Simulation summary

δ-caesium lead triiodide (space group Pnma) | HSE06 | theoretical electronic band gap: 3.19 eV
Ti2NP (space group R-3m), (11-20) surface, 9.5 Å film | PBE | γ_surf: 1.64 J/m2
c-boron monophosphide(110) slab, film thickness 6.4 Å | PBE | valence band maximum below the vacuum level: 5.75 eV
zinc-blende SiGe (space group F-43m), In substituting for Si, 1 in 27 | r2SCAN | substitution energy E_sub: 0.99 eV
chalcopyrite CuAlS2 (space group I-42d), neutral Cu-on-Al antisite, 32-atom cell | r2SCAN (remark: doubtful: the moment doesn't fit the electron count, so bands are partly filled on this k-mesh) | theoretical maximum gap around the Fermi energy: 2.275 eV | theoretical electronic gap between occupied and empty levels: 0.000 eV [experiment: undoped CuAlS2 (chalcopyrite, I-42d): band gap 3.49 eV (direct)]
BiGe2SbTe5(010) slab (space group Cm), film thickness 6.1 Å | r2SCAN | theoretical electronic band gap: 1.04 eV
hcp cobalt metal | r2SCAN | density of electronic states g(E) within roughly 0.4 eV on either side of the Fermi level: 0.797 states/eV per atom | spin polarization around the Fermi energy: -69.29 % | largest atomic spin magnetic moment: 1.738 Bohr magnetons [experiment: ordered moment 1.71 μB (powder, for Co)]
GaAlN2 (space group Cm), (010) surface, 6.3 Å film | revPBE+D3 | valence band maximum below the vacuum level: 5.69 eV